Computed values

Calculations on MgBeSi2As4 (I-4, No. 82) with r2SCAN+rVV10+SOC yield a volume of 21 Å³/atom.

With HSE, we obtain for Mg3CuGa3Ge2 (P-62m, No. 189) a volume of 18 Å³/atom.

With r²SCAN, we obtain for YNiIn2 (Cmcm, No. 63) a volume of 21 Å³/atom. Experimentally, it has a volume of 20.52 Å³/atom (diffraction).

With BLYP, we obtain for Au2Cu2TiS4 (I-42m) a volume of 22 Å³/atom.

With DFT-LDA, we obtain for In2AlPSb2 (Cm, No. 8) (4 GPa) a volume of 27 Å³/atom.

Calculations on Cu2ZnSnSeTe3 (Cm, No. 8) (under biaxial strain of +1% in the (001) plane) with HSE yield a volume of 28 Å³/atom.

With SG4, we obtain for SnSi3 (P-4m2, No. 115) (2 GPa) a volume of 22 Å³/atom.

With r²SCAN, we obtain for MnCoNi4 (Pmm2, No. 25) (5 GPa) a volume of 11 Å³/atom.

Calculations on MgSn2P2 (Cmc21, No. 36) with GGA-PBEsol yield a volume of 24 Å³/atom.

Calculations on SnSi2Ge2 (Cm, No. 8) with PET-OMAD-S (machine-learned potential) yield a volume of 24 Å³/atom.

With PET-OMAD-S (machine-learned potential), we obtain for Pb2BiI (R-3m, No. 166) a volume of 36 Å³/atom.

With MACE-MPA-0 (machine-learned potential), we obtain for Ba2RuBO6 (Fm-3m) (remark: not the ground state) a volume of 12 Å³/atom.

With r²SCAN, we obtain for Ta3Mo (P2/m, No. 10) a volume of 17 Å³/atom.

With r²SCAN, we obtain for TaTi3C2N2 (I4/mmm, No. 139) a volume of 10 Å³/atom.

With SevenNet-l3i5 (machine-learned potential), we obtain for Co2AgAl (P3m1, No. 156) (uniaxially strained by -1% along [1-100]) a volume of 14 Å³/atom.

With r²SCAN, we obtain for CaMg3As2N6 (P1, No. 1) a volume of 13 Å³/atom.